Within SevenNet-l3i5 (machine-learned potential), Pt3Cu2Zn3 [Immm] is found to have a volume per atom of 14.0 Å3/atom.
Within MACE-MPA-0 (machine-learned potential), ordered Ta0.5Nb0.5Mo [Pmmm] (-1% equibiaxial strain in (010)) is found to have a volume per atom of 16.6 Å3/atom.
Cs2PdHg2Cl8 [C2/m] was studied in SevenNet-l3i5 (machine-learned potential), where its volume per atom equals 33.7 Å3/atom.
Within MS1, Y2AlSi [Amm2] is found to have a volume per atom of 23.6 Å3/atom.
Within vdW-DF2, In5N4P [I-4m2] is found to have a volume per atom of 19.1 Å3/atom.
Within MACE-MPA-0 (machine-learned potential), Ti4Si3O [Cmmm] is found to have a volume per atom of 14.2 Å3/atom.
Within rev-vdW-DF2, LuScH2Br4 [P-6] is found to have a volume per atom of 20.1 Å3/atom.
Within r2SCAN+D3(BJ), GeI3 [R-3] (+1.5% equibiaxial strain in (10-10)) is found to have a volume per atom of 43.9 Å3/atom.
Within HSE, Mg2Zn3S2Te3 [R3m] (-3% uniaxial strain parallel to [1-100]) is found to have a volume per atom of 26.3 Å3/atom.
Within HSE06+D3, C4H5N3Se [P-1] (under 4.5 GPa) is found to have a volume per atom of 9.1 Å3/atom.
Within revTPSS, YAlCO [P6_3mc] is found to have a volume per atom of 13.4 Å3/atom.
RuSbP [Pmn2_1] was studied in SevenNet-l3i5 (machine-learned potential), where its volume per atom equals 18.0 Å3/atom.
karelianite (vanadium sesquioxide) was studied in MACE-MPA-0 (machine-learned potential), where its volume per atom equals 10.7 Å3/atom. Experimentally, it has a volume of 9.86 Å³/atom (diffraction).
La2Li3AlSn4 [P-4m2] was studied in DFT-LDA, where its volume per atom equals 21.9 Å3/atom.
W4Ru5Ag [C2/m] was studied in GGA-PBEsol, where its volume per atom equals 14.5 Å3/atom.
Co4Pt4Ni [I4/mmm] was studied in SevenNet-0 (machine-learned potential), where its volume per atom equals 13.1 Å3/atom.
Within PET-OMat-S (machine-learned potential), Ru4Co2PtNi [Amm2] is found to have a volume per atom of 13.0 Å3/atom.
NbRh6Ga [P4/mmm] was studied in PET-OMat-S (machine-learned potential), where its volume per atom equals 14.5 Å3/atom.
Within rev-vdW-DF2, orthorhombic silicon diselenide [Ibam] (+3% equibiaxial strain in (001)) is found to have a volume per atom of 29.3 Å3/atom. When unstrained SiSe2 (Ibam) is measured, the volume is 28.28 Å³/atom (diffraction).
Within r2SCAN+SOC, SrPd2AsP3 [Imm2] (-1.6% biaxial strain in the (010) plane) is found to have a volume per atom of 19.8 Å3/atom.
SbCr2AlO6 [R3] was studied in MACE-MPA-0+D3(BJ) (machine-learned potential), where its volume per atom equals 10.9 Å3/atom.
Within DFT-LDA, Rb4HfS4 [I-42m] (under 4 GPa) is found to have a volume per atom of 30.9 Å3/atom.
niobium disulfide [R-3m] (+2.4% equibiaxial strain in (0001)) was studied in DFT-LDA, where its volume per atom equals 19.0 Å3/atom.
Within SevenNet-l3i5 (machine-learned potential), NiSi2 [Fm-3m] (-0.75% biaxial strain in the (001) plane) is found to have a volume per atom of 13.4 Å3/atom. Experiment gives unstrained NiSi2 (Fm-3m) a volume of 13.17 Å³/atom (diffraction).